| formula | symmetry | system | theory | remark | result | lab value |
|---|---|---|---|---|---|---|
| Pb2FeV2O8 | P21/m | - | PBE+U | - | largest spin moment on one atom 3.720 μB | - |
| orthorhombic ordered CsPbCl₀.₅Br₂.₅ | Fmm2 | - | SevenNet-l3i5 (machine-learned potential) | without LO-TO splitting | top optical phonon 166 cm⁻¹ | - |
| tetragonal Nb₂ZrCN₂ | I4/mmm | -1.5% (110) biaxial strain | PBEsol | - | lattice constant a 3.156 Å; lattice constant c 13.12 Å; density 8.057 g/cm³; mean distance to the nearest neighbour 2.169 Å; shortest distance from N to its first shell of neighbours 2.193 Å; longest distance from N to its first shell of neighbours 2.257 Å | - |
| monoclinic ordered Zn₀.₅Cd₀.₅In₂Se₄ | C2 | - | PBEsol | - | lattice constant a 8.163 Å; lattice constant b 11.52 Å; lattice constant c 8.146 Å; density 5.502 g/cm³; mean distance to the nearest neighbour 2.546 Å; β of the conventional cell 90.27 ° | - |
| orthorhombic Bi₂MgO₅ | Cmcm | - | PBEsol | - | volume 15.5 Å³ per atom | - |
| trigonal PdK₂C₂ | P-3m1 | uniaxial [0001] strain of +2.4% | LDA | - | lowest optical phonon at the zone centre (negative if imaginary) 56.82 cm⁻¹ | - |
| monoclinic W₂InCuO₈ | C2/c | - | PBEsol | - | shortest distance from In to its first shell of neighbours 2.127 Å; longest distance from In to its first shell of neighbours 2.232 Å | - |
| monoclinic ordered Ga₀.₅Al₀.₅P | Cm | +2% (010) biaxial strain | PBE | - | volume 21.5 Å³ per atom | - |
| orthorhombic Co₃RuSi₈ | Cmmm | - | PET-OMat-S (machine-learned potential) | - | lowest optical phonon at the zone centre (negative if imaginary) 79.25 cm⁻¹ | - |
| tetragonal Ge₂ZnH₆ | I4/mmm | - | HSE06 | - | calculated band gap 0.00 eV | - |
| LaNi2P2 | I4/mmm | - | RPBE | - | volume 15.9 Å³ per atom | volume = 15.47 Å³/atom (diffraction) |
| monoclinic ZrO2 | P21/c | +3% biaxial strain in the (001) plane | PBE | - | longest distance from Zr to its first shell of neighbours 2.375 Å; strain normal to the (001) plane -2.437 % | - |
| tetragonal Ti₂LaKO₆ | P4/mmm | - | PBE0 | doubtful: the cells may differ in a second way, such as a distortion that only some of them made, so their differences needn't come from the stated change | calculated band gap 3.90 eV | - |
| LiYZr2O6 | Amm2 | - | PBE | - | mean electron mass 0.56 electron masses | - |
| cubic lead titanate | - | - | LDA | - | bulk modulus 205 GPa | PbTiO3 (tetragonal perovskite, P4mm): bulk modulus = 82.4 GPa (powder, 298 K, Birch-Murnaghan fit, K0' fixed at 4, diamond-anvil X-ray diffraction) |
| monoclinic AlGaInP₃ | Cm | uniaxial [010] strain of -1% | PBEsol | - | calculated smallest direct gap 1.554 eV | - |